DFT results

## rhombohedral Co$_{3}$MoSi$_{4}$ in R3, No. 146
r2SCAN results
unit-cell parameter a: 6.376 angstrom
c: 8.014 angstrom
crystallographic density D$_{x}$: 6.798 g/cm^3
average nearest-neighbour interatomic distance: 2.309 angstrom

## trigonal Zn$_{3}$SrBa$_{3}$F$_{14}$ in P31m, No. 157
HSE06 results
computed VBM–CBM gap: 7.40 eV

## monoclinic Nb$_{2}$Hf$_{2}$B$_{3}$ in C2/m, No. 12
PBEsol results
near-Fermi-level density of states (DOS, window half-width ≈ 0.2 eV): 0.475 states/eV per atom

## hexagonal AlTaHf in P6$_{3}$/mmc, No. 194
PBEsol results
remark: without LO-TO splitting
ω$_{max}$(Γ): 343 cm⁻¹

## monoclinic Ag$_{3}$Pd$_{3}$CaSr$_{2}$Ba$_{3}$ in C2, No. 5, +1% biaxial strain in the (100) plane
r2SCAN results
longest Ca–X distance (X = first-shell neighbor): 3.597 angstrom
lattice strain perpendicular to the (100) planes: -0.691 %

## triclinic TiAg$_{2}$K$_{2}$S$_{4}$ in P1, No. 1
r2SCAN results
remark: doubtful
CBM effective mass: 5.83 m0

## tetragonal BiIn$_{2}$S in P4/mmm, No. 123
r²SCAN+SOC results
formation enthalpy: -0.23 eV atom⁻¹

## monoclinic C$_{12}$H$_{12}$S$_{4}$ in C2/m, No. 12, at 4.5 GPa
HSE06+D3 results
crystallographic density D$_{x}$: 1.857 g/cm^3
average nearest-neighbour interatomic distance: 1.220 angstrom
first-shell ⟨d⟩ at the S site: 1.696 angstrom

## trigonal Rh$_{2}$CaBa$_{3}$O$_{8}$ in P$\bar{3}$m1, No. 164
r2SCAN results
crystallographic density D$_{x}$: 5.655 g/cm^3
average nearest-neighbour interatomic distance: 2.091 angstrom
unit-cell parameter a: 5.825 angstrom
c: 7.853 angstrom
Rh-site bond length averaged over the 4 nearest neighbours: 1.897 angstrom

## YGeTaO6 in P312
N12 results
frequency of the lowest Γ-point optical mode (negative values denote imaginary frequencies): 89.77 cm⁻¹
strong-absorption edge at α = 10 × 10⁴ cm⁻¹: 4.254 eV
spectral reflectance at 589 nm: 13.94 %
index of refraction at 589 nm: 2.192
589 nm extinction coefficient: 0.000
index of refraction at 193 nm: 2.113

## Mn5Fe2Pt7 in P4/mmm
PBEsol results
remark: not the ground state
crystallographic density D$_{x}$: 14.56 g/cm^3
average nearest-neighbour interatomic distance: 2.634 angstrom
unit-cell parameter a: 3.179 angstrom
c: 19.77 angstrom
first-shell ⟨d⟩ at the Pt site: 2.814 angstrom

## tetragonal AlAgGeSe$_{4}$ in I$\bar{4}$, No. 82
PET-OMAD-S (machine-learned potential) results
atomic volume: 24.3 Å³/atom

## orthorhombic Al$_{2}$In$_{3}$B$_{3}$P$_{8}$ in P222, No. 16, +2% biaxial strain in the (010) plane, other dimensions held
HSE06 results
computed min. direct gap: 1.432 eV

## rhombohedral C$_{3}$I$_{3}$N$_{3}$ in R$\bar{3}$c, No. 167
HSE06+D3 results
atomic volume: 23.6 Å³/atom

## CuNbO3 in P21/c
evGW@r²SCAN results
computed min. direct gap: 1.712 eV
median optical transition energy E$_{med}$: 5.531 eV
observed: CuNbO3 (C2/m): smallest direct gap 2.09 eV (powder, diffuse reflectance)

## trigonal AuRuF$_{6}$ in P$\bar{3}$1c, No. 163
BEEF-vdW results
largest single-site spin moment (m$_{max}$): 1.939 μB